{"compound": "calcium oxide (CaO)", "method": "r²SCAN", "volume [Å³/atom]": 13.8, "experimental value": "volume 13.92 Å³/atom (298 K, diffraction)"}
{"compound": "a-Si₀.₈Lu₀.₂O₁.₉ on a GaN substrate", "method": "r2SCAN with hybrid band edges", "remark": "a learned potential made the glass", "Ev(semiconductor) - Ev(insulator) [eV]": 1.86}
{"compound": "R-3 YI3(0001) on Pmn21 Cu2CdSiS4(010)", "method": "r2SCAN+rVV10", "work of separation [J m-2]": 0.222, "shortest nearest-neighbour distance across the interface [Å]": 3.65, "dipole-induced potential shift at the interface [eV]": -0.0973}
{"compound": "Al/BeTe(110) contact", "method": "r2SCAN with HSE06 band edges", "remark": "this method failed a lab check: a barrier's change between two contacts on one III–V crystal; this method failed a lab check: a barrier's change between two nitrides or other such compounds on Si or Ge", "n-type barrier height [eV]": 1.22, "p-type barrier height [eV]": 1.19}
{"compound": "a-Sc₀.₇Er₀.₃O₁.₅ on a 4H-SiC substrate", "method": "r2SCAN with hybrid band edges", "remark": "a learned potential made the glass; this method failed a lab check: barrier for electrons; 4f levels left out", "Ec(insulator) - Ec(semiconductor) [eV]": 0.369}
{"compound": "HfS2 on PtSeS", "method": "r2SCAN+rVV10 with HSE06 band edges", "remark": "this method failed a lab check: barrier for holes", "Ev(bottom layer) - Ev(top layer) [eV]": 0.153}
{"compound": "Pm-3m HoHg(111) on R-3 NiTiO3(0001)", "method": "r2SCAN+rVV10", "shortest nearest-neighbour distance across the interface [Å]": 2.22, "dipole-induced potential shift at the interface [eV]": -0.572}
{"compound": "CuPd(110) in contact with quartz-type SiO₂(0001)", "method": "r2SCAN+rVV10 with HSE06 band edges", "n-type barrier height [eV]": 2.59}